Simulation summary

GGA-PBEsol gives rock-salt HfC (under biaxial strain of -1% in the (001) plane) a phonon contribution to the basal-plane electrical resistivity at room temperature of 12.59 μΩ cm, a ρ_c (phonon-limited, 300 K) of 13.34 μΩ cm, an electron-phonon coupling constant λ of 0.172 and an electronic mean free path at room temperature of 25.21 nm. In experiments on unstrained HfC (cubic (A1), Fm-3m), the resistivity is 37 μΩ cm. In experiments on unstrained HfC (rock salt, Fm-3m), the resistivity is 45 μΩ cm.

GGA-PBEsol gives trigonal lanthanum aluminum germanide LaAl2Ge2 (P-3m1) a phonon contribution to the basal-plane electrical resistivity at room temperature of 15.79 μΩ cm, a ρ_c (phonon-limited, 300 K) of 86.11 μΩ cm, an electron-phonon coupling constant λ of 0.339 and an electronic mean free path at room temperature of 8.282 nm.

GGA-PBEsol gives Ti2InN MAX phase a phonon contribution to the basal-plane electrical resistivity at room temperature of 31.21 μΩ cm, a ρ_c (phonon-limited, 300 K) of 32.09 μΩ cm, an electron-phonon coupling constant λ of 0.409 and an electronic mean free path at room temperature of 7.913 nm.

r²SCAN predicts that tetragonal titanium tantalum carbide TiTaC2 (P4/mmm) has a phonon contribution to the basal-plane electrical resistivity at room temperature of 15.90 μΩ cm, a ρ_c (phonon-limited, 300 K) of 14.28 μΩ cm, an electron-phonon coupling constant λ of 0.530 and an electronic mean free path at room temperature of 6.423 nm.

r²SCAN gives body-centered cubic Ta (under biaxial strain of -0.75% in the (001) plane) a phonon contribution to the basal-plane electrical resistivity at room temperature of 13.94 μΩ cm, a ρ_c (phonon-limited, 300 K) of 14.34 μΩ cm, an electron-phonon coupling constant λ of 1.016 and an electronic mean free path at room temperature of 3.411 nm. As measured, unstrained Ta (Im-3m) has a resistivity of 13.4 μΩ cm (293 K) and an electron–phonon coupling constant of 0.7 (empirical, from tunnelling and Tc data). As measured, unstrained Ta (bcc, Im-3m) has a resistivity of 12.4 μΩ cm (291 K).

GGA-PBEsol predicts that tetragonal Ta-Ga compound TaGa3 (I4/mmm) (at the lattice parameters of TaAl3) has a phonon contribution to the basal-plane electrical resistivity at room temperature of 32.37 μΩ cm, a ρ_c (phonon-limited, 300 K) of 39.23 μΩ cm, an electron-phonon coupling constant λ of 0.216 and an electronic mean free path at room temperature of 12.96 nm.

GGA-PBEsol gives C15 ZrZn2 (uniaxial [001] strain of -2%) a phonon contribution to the basal-plane electrical resistivity at room temperature of 69.80 μΩ cm, a ρ_c (phonon-limited, 300 K) of 70.95 μΩ cm and an electronic mean free path at room temperature of 1.683 nm.

GGA-PBEsol predicts that Ti2Li (I4/mmm) has a phonon contribution to the basal-plane electrical resistivity at room temperature of 27.51 μΩ cm, a ρ_c (phonon-limited, 300 K) of 26.86 μΩ cm, an electron-phonon coupling constant λ of 0.313 and an electronic mean free path at room temperature of 6.513 nm.

GGA-PBEsol predicts that tetragonal W-Mo-Cu-Al compound WMoCuAl5 (P4/mmm) (remark: doubtful) has a phonon contribution to the basal-plane electrical resistivity at room temperature of 31.72 μΩ cm, a ρ_c (phonon-limited, 300 K) of 16.32 μΩ cm, an electron-phonon coupling constant λ of 0.115 and an electronic mean free path at room temperature of 28.06 nm.

GGA-PBEsol predicts that B2 RuAl (Pm-3m) ((111) biaxial strain, ε_∥ = -2.25%, ε_⊥ = 0) has a phonon contribution to the basal-plane electrical resistivity at room temperature of 5.762 μΩ cm, a ρ_c (phonon-limited, 300 K) of 5.981 μΩ cm, an electron-phonon coupling constant λ of 0.349 and an electronic mean free path at room temperature of 9.866 nm. When unstrained RuAl (Pm-3m) is measured, the resistivity is 14.3 μΩ cm (polycrystal, 300 K, van der Pauw).

r²SCAN gives beta-LiAl (uniaxial [111] strain of -3%) a phonon contribution to the basal-plane electrical resistivity at room temperature of 26.61 μΩ cm, a ρ_c (phonon-limited, 300 K) of 33.78 μΩ cm, an electron-phonon coupling constant λ of 0.214 and an electronic mean free path at room temperature of 18.76 nm. In experiments on unstrained LiAl (Fd-3m), the resistivity is 21 μΩ cm (295 K).

GGA-PBEsol gives WC-type MoP a phonon contribution to the basal-plane electrical resistivity at room temperature of 11.49 μΩ cm, a ρ_c (phonon-limited, 300 K) of 8.297 μΩ cm, an electron-phonon coupling constant λ of 0.266 and an electronic mean free path at room temperature of 11.23 nm.

r²SCAN predicts that fcc Pd (uniaxial [001] strain of -1.2%) has a phonon contribution to the basal-plane electrical resistivity at room temperature of 9.506 μΩ cm, a ρ_c (phonon-limited, 300 K) of 9.706 μΩ cm, an electron-phonon coupling constant λ of 0.396 and an electronic mean free path at room temperature of 7.773 nm. As measured, unstrained Pd (Fm-3m) has a resistivity of 10.7 μΩ cm (293 K) and a resistivity of 10.8 μΩ cm (293 K).

GGA-PBEsol predicts that trigonal Pt-Ga compound Pt2Ga3 (P-3m1) has a phonon contribution to the basal-plane electrical resistivity at room temperature of 12.91 μΩ cm, a ρ_c (phonon-limited, 300 K) of 26.09 μΩ cm, an electron-phonon coupling constant λ of 0.359 and an electronic mean free path at room temperature of 11.68 nm.

r²SCAN gives hcp Zn (remark: doubtful) a phonon contribution to the basal-plane electrical resistivity at room temperature of 8.759 μΩ cm. As measured, Zn (P63/mmc) has a resistivity of 5.9 μΩ cm (hexagonal, single crystal, in the basal plane, 298 K).

GGA-PBEsol gives body-centered cubic Ba (uniaxial [111] strain of -1.2%) a phonon contribution to the basal-plane electrical resistivity at room temperature of 30.15 μΩ cm, a ρ_c (phonon-limited, 300 K) of 30.65 μΩ cm, an electron-phonon coupling constant λ of 0.278 and an electronic mean free path at room temperature of 9.182 nm. Measurements on unstrained Ba (Im-3m) find a resistivity of 34 μΩ cm (298 K).